First-principles data

Task: estimate the HSE result for cubic BrMoSe [F-43m, no. 216].
Answer: computed direct band gap 1.73 eV

Q: What does HSE give for orthorhombic AlCuP4Si2 [Pmn2_1, no. 31]?
A: The computed direct band gap is 1.33 eV.

Q: What does HSE give for orthorhombic As2Cs2Sn [Ibam, no. 72]?
A: The computed direct band gap is 2.00 eV.

Task: estimate the HSE result for tetragonal Cs2H4Mg [I4/mmm, no. 139].
Answer: computed direct band gap 4.26 eV

In the lab, LaPO4 (P21/c) shows a band gap of 8.7 eV.
Q: What does r²SCAN give for LaPO4 [P21/c]?
A: The computed direct band gap is 5.39 eV.

Task: estimate the HSE result for rhombohedral AgBiBr6Na2 [R3, no. 146].
Answer: computed direct band gap 3.77 eV

Q: What does HSE give for triclinic Ba2O9P2Te [P-1, no. 2]?
A: The computed direct band gap is 5.19 eV.

Task: estimate the HSE06+D3 result for orthorhombic Bi2ClIS2 [Pmm2, no. 25].
Answer: computed direct band gap 2.05 eV, density 5.96 g cm⁻³ and formation energy ΔE_cp relative to the most competing phases 78 meV per atom

Q: What does HSE give for BaCaS2 [R-3m]?
A: The computed direct band gap is 3.55 eV.

In the lab, WSeS (alloy, P63/mmc) shows an optical gap of 1.77 eV (1 layer, micro-photoluminescence peak).
Q: What does HSE give for hexagonal tungsten sulfoselenide (WSeS) [P-6m2, no. 187]?
A: The computed direct band gap is 1.30 eV.

Q: What does r2SCAN+rVV10 give for rhombohedral sodium peroxide (Na2O2) [R-3, no. 148]?
A: The computed direct band gap is 2.39 eV.

Task: estimate the HSE result for monoclinic F2O3P6Si2 [P2, no. 3].
Answer: computed direct band gap 1.36 eV

Task: estimate the HSE result for rhombohedral Li2MoO6Zr [R3, no. 146].
Answer: computed direct band gap 4.31 eV, density 4.61 g cm⁻³ and formation energy ΔE_cp relative to the most competing phases 127 meV per atom

Task: estimate the r²SCAN result for BaTiOF4 [Pbcm].
Answer: computed direct band gap 3.93 eV

Q: What does r2SCAN+rVV10 give for rhombohedral Ag3As2K3 [R-3m, no. 166]?
A: The computed direct band gap is 1.29 eV.

Task: estimate the HSE result for rhombohedral H3I3OPb [R3c, no. 161].
Answer: computed direct band gap 2.72 eV

Task: estimate the HSE result for GaSi2P [R3m].
Answer: computed direct band gap 1.99 eV

Q: What does r²SCAN give for orthorhombic BaGa2Se4 [Cccm, no. 66]?
A: The computed direct band gap is 2.38 eV.

Experimentally, AgInS2 (chalcopyrite, I-42d) has a band gap of 1.9 eV (direct, at unspecified low temperature, electroreflectance) and a density of 5 g/cm³ (X-ray).
Q: What does HSE give for rhombohedral AIS (AgInS2) [R-3m, no. 166]?
A: The computed direct band gap is 1.04 eV, the density is 5.93 g cm⁻³ and the formation energy ΔE_cp relative to the most competing phases is 92 meV per atom.

Task: estimate the r2SCAN+rVV10 result for 1T-zirconium(IV) sulfide [P-3m1, no. 164].
Answer: computed direct band gap 1.80 eV

Task: estimate the HSE result for Cs2NaBiBr6 [Fm-3m].
Answer: computed direct band gap 4.10 eV

Q: What does HSE give for cubic Ba2LuO6Sb [Fm-3m, no. 225]?
A: The computed direct band gap is 5.41 eV.

As measured, ZrO2 (monoclinic, P21/c) has a smallest direct gap of 5.3 eV (electron energy loss spectroscopy).
Q: What does HSE give for monoclinic zirconium oxide (ZrO2) [P2_1/m, no. 11]?
A: The computed direct band gap is 5.89 eV.

Q: What does HSE give for BiMoSbO6 [Pca21]?
A: The computed direct band gap is 2.85 eV and the computed band gap with SOC is 2.72 eV.